Simulation summary

When Sr4Ti3O10 (I4/mmm) is measured, the band gap is 3.39 eV (film, 49.3 nm, in the basal plane, ellipsometry and reflectivity). When Sr4Ti3O10 [I4/mmm] is calculated with G0W0 with spin-orbit coupling, the calculated band gap is 3.71 eV. We ran DFT-HSE06 on AgZn3GaS5 [P1] and found that its calculated band gap is 2.80 eV. We ran DFT-HSE06 on ilmenite-type LiAsO3 [R-3] and found that its calculated band gap is 6.01 eV. When HgBeS2 [I-42d] is calculated with HSE06+D3, the calculated band gap is 2.65 eV. We ran DFT-HSE06 on TmAl3C3 [P63/mmc] (remark: 4f levels left out) and found that its calculated band gap is 0.68 eV. When MgZn2(AsO4)2 [P21/c] is calculated with DFT-HSE06, the calculated band gap is 4.89 eV. When PrNdCo4 [Pmmm] is calculated with DFT-r2SCAN (remark: 4f levels left out), the calculated band gap is 0.00 eV. In experiments on K2PdC2 (P-3m1), the optical gap is 2.55 eV (at the absorption edge's inflection point, at an unstated temperature, by diffuse reflectance, on a powder). When K2PdC2 [P-3m1] is calculated with DFT-HSE06, the calculated band gap is 2.29 eV. When Al2BiAs [P-4m2] is calculated with DFT-HSE06, the calculated band gap is 0.79 eV. We ran DFT-HSE06 on Ga3AsTeSe2 [Cm] and found that its calculated band gap is 1.48 eV. We ran r2SCAN+U on Gd3YV4O16 [C222] and found that its calculated band gap is 3.38 eV. We ran DFT-HSE06 on BaYCuTe3 [Cmcm] and found that its calculated band gap is 1.24 eV.